{"compound": "CaMoO4", "space_group": "I41/amd", "method": "r2SCAN0", "computed widest gap near the Fermi level [eV]": 6.492, "computed gap between filled and empty levels [eV]": 6.492, "lab value": "CaMoO4 (I41/a): band gap 4.76 eV (single crystal, optical absorption edge)"}